DFT results

Calculations on an orthorhombic Sn2SiGe3(100) slab (Imm2, #44) (hydrogen-terminated film, 6.3 Å thick) with PBE yield a calculated band gap of 0.77 eV.

With PBEsol, we obtain for a monoclinic TiZrSi4(010) slab (P21/m, #11) (3.6 Å thick film) a calculated band gap of 0.00 eV.

Calculations on Au substituting for Pt (11-fold site) in Pt2Si (P31m) (1 in 18) with PBEsol yield a substitution energy E_sub of 0.55 eV.

Calculations on the (001) surface of HfO2 (Pbca) (15.2 Å film) with PBE0@PBE yield a calculated Eg (direct) of 6.290 eV. As measured, bulk HfO2 (phase not stated) has a smallest direct gap of 5.9 eV.

With PBEsol, we obtain for a neutral S vacancy defect (next to 3 Cd and 1 Zn) in trigonal ZnCdS2 (P3m1, #156) (36-atom supercell) a calculated largest eigenvalue gap in the neighborhood of the Fermi level of 1.665 eV and a calculated energy separation between the highest filled and lowest empty states of 1.665 eV.

With LDA, we obtain for a tetragonal Li2ClF(110) slab (P4/mmm, #123) (7.1 Å thick film) a specific surface energy of 0.00 J/m².

Calculations on an orthorhombic SnSi2Ge3(100) slab (Pmn21, #31) (hydrogen-terminated film, 8.1 Å thick) with LAK yield a VBM depth below vacuum of 4.76 eV.

Calculations on cubic MoK2O4 (Fd-3m, #227) with PBEsol yield a calculated largest eigenvalue gap in the neighborhood of the Fermi level of 4.590 eV and a calculated energy separation between the highest filled and lowest empty states of 4.590 eV.

With r²SCAN, we obtain for a neutral Ta vacancy (site 1 of 2) in Ta3NbC4 (Cmmm) (32-atom cell) an average outward movement of the atoms coordinating the defect site of 0.043 angstrom and a maximum change in position of a host atom of 0.097 angstrom.

Calculations on rhombohedral W4Ti (R-3m, #166) with EAM (force field) yield an elastic tensor component C44 of 117.4 GPa.

With LDA, we obtain for tetragonal Ga3P2As (I-4m2, #119) an a-axis length of 3.866 angstrom and a unit-cell parameter c of 16.39 angstrom.

With PBE0, we obtain for Te substituting for I (11-fold site) in BaI2 (P-62m) (16.7% Te) a calculated energy separation between the highest filled and lowest empty states of 1.840 eV, a total spin magnetic moment of the cell of 1 Bohr magnetons and a maximum local spin moment of 0.450 Bohr magnetons.

With PBE+D3(BJ), we obtain for monoclinic Se5S (C2, #5) an average distance between Se and its 2 nearest neighbours of 2.406 angstrom and an average distance between S and its 2 nearest neighbours of 2.270 angstrom.

Calculations on an orthorhombic GaIn2NAs2(100) slab (Imm2, #44) (5.8 Å thick film) with PBEsol yield a specific surface energy of 0.54 J/m².

Calculations on tetragonal PbCsBr2Cl (P4/mmm, #123) with PBE yield a harmonic mean of the directional hole effective masses of 0.195 m_0, an arithmetic mean of the Voigt and Reuss shear moduli of 8.40 GPa, an aggregate Young's modulus Y (VRH) of 22.05 GPa, an ω_max(Γ) of the simulation cell of 98.96 cm⁻¹, a νH of 0.313 and a polycrystalline P-wave velocity of 2.683 km/s.

Calculations on Pb3SSeTe (P3m1) with PET-MAD-S 1.6 (machine-learned potential) yield an arithmetic mean of the Voigt and Reuss shear moduli of 23.36 GPa, an aggregate Young's modulus Y (VRH) of 60.08 GPa, an elastic tensor component C11 of 76.74 GPa, an elastic tensor component C12 of 26.60 GPa, an elastic tensor component C13 of 37.42 GPa and an elastic tensor component C33 of 64.84 GPa.

With rev-vdW-DF2, we obtain for a neutral Te vacancy defect (site 2 of 4) in monoclinic WSeTe (Cm, #8) (vs. pure elements, 24 atoms/cell) (remark: doubtful: it includes the strain energy of another functional's geometry) a ΔEf of 2.93 eV.

With r2SCAN+D3(BJ), we obtain for a sheet of MgSn3O4 (I4mm) (1 layer) (remark: doubtful) an EA of 2.71 eV.

With HSE06@PBE, we obtain for Ge3Si3N8 (Imm2) a calculated largest eigenvalue gap in the neighborhood of the Fermi level of 3.359 eV and a calculated energy separation between the highest filled and lowest empty states of 3.359 eV.

Calculations on a monoclinic In2O3(100) slab (C2/m, #12) (5.8 Å thick film) with PBE yield a calculated Eg (direct) of 0.820 eV. Experiment gives bulk In2O3 (Ia-3) a band gap of 2.6 eV.

Calculations on a marcasite-type FeP2(010) slab (Pnnm, #58) (16.9 Å thick film) with PBE (remark: doubtful: the gap is so narrow that the bands may be crossed or inverted) yield a calculated band gap of 0.09 eV. When bulk FeP2 (C18, Pnnm) is measured, the band gap is 0.4 eV.

Calculations on a neutral Si vacancy defect (site 12 of 15) in trigonal GeSi15 (P3m1, #156) (48-atom host supercell, Ge-rich regime) with PBEsol (remark: doubtful) yield a ΔEf of 2.58 eV.

Calculations on a neutral Al-on-P antisite defect (site 2 of 6) in trigonal AlGa4InP6 (P3m1, #156) (36-atom supercell) with r²SCAN (remark: doubtful) yield a total spin magnetic moment of the cell of 0.250 Bohr magnetons and a maximum local spin moment of 0.022 Bohr magnetons.

With PBEsol, we obtain for a monoclinic Ga3InAs3Sb(010) slab (Cm, #8) (4.2 Å thick film) a calculated Eg (direct) of 1.615 eV.

With SevenNet-l3i5 (machine-learned potential), we obtain for orthorhombic Ni3Fe6RuIr2 (Cmmm, #65) a volume per atom of 12.3 Å³ per atom.

With r²SCAN, we obtain for B1 LiCl a νH of 0.220, a polycrystalline P-wave velocity of 5.760 km/s, a transverse acoustic velocity vT in polycrystalline form of 3.451 km/s and a θD from the mean sound velocity of 444.3 K. In the lab, LiCl (Fm-3m) shows a Poisson's ratio of 0.244 (single crystal, 300 K), a longitudinal speed of sound of 5.17 km/s (rock salt, 300 K, Hill average of single-crystal constants, ultrasonic pulse), a transverse speed of sound of 3.052 km/s (rock salt, 295 K, Hill average of measured single-crystal constants, ultrasonic pulse) and a Debye temperature of 422 K (calorimetric, low-temperature limit).

Calculations on a neutral In interstitial in InGaAl2Se6 (R3) (30-atom cell, from the pure elements) with PBEsol (remark: doubtful) yield a ΔEf of 1.40 eV.

Calculations on tetragonal Li4PH (I41/a, #88) with vdW-DF2 yield a volume per atom of 14.6 Å³ per atom.

Calculations on a rhombohedral SrEuAsI(11-20) slab (R3m, #160) (8.9 Å thick film) with r²SCAN yield a total magnetic moment per atom of 1.75 μB per atom.

Calculations on a (010) slab of demicheleite-(I) (BiSI) (6.3 Å thick film) with r²SCAN yield an EA of 4.02 eV. Measurements on BiSI (Pnma) find an electron affinity of 4.3 eV (film, nanostructure, UPS ionisation energy minus optical gap).

With HSE06, we obtain for a half-Heusler PtYSb(110) slab (4.6 Å thick film) a calculated Eg (direct) of 0.526 eV. In experiments on bulk PtYSb (F-43m), the band gap is 0.16 eV (high-temperature resistivity).

With optB88-vdW, we obtain for a Sr2PbO4-type SnCd2O4(010) slab (15.2 Å thick film) a VBM depth below vacuum of 6.12 eV.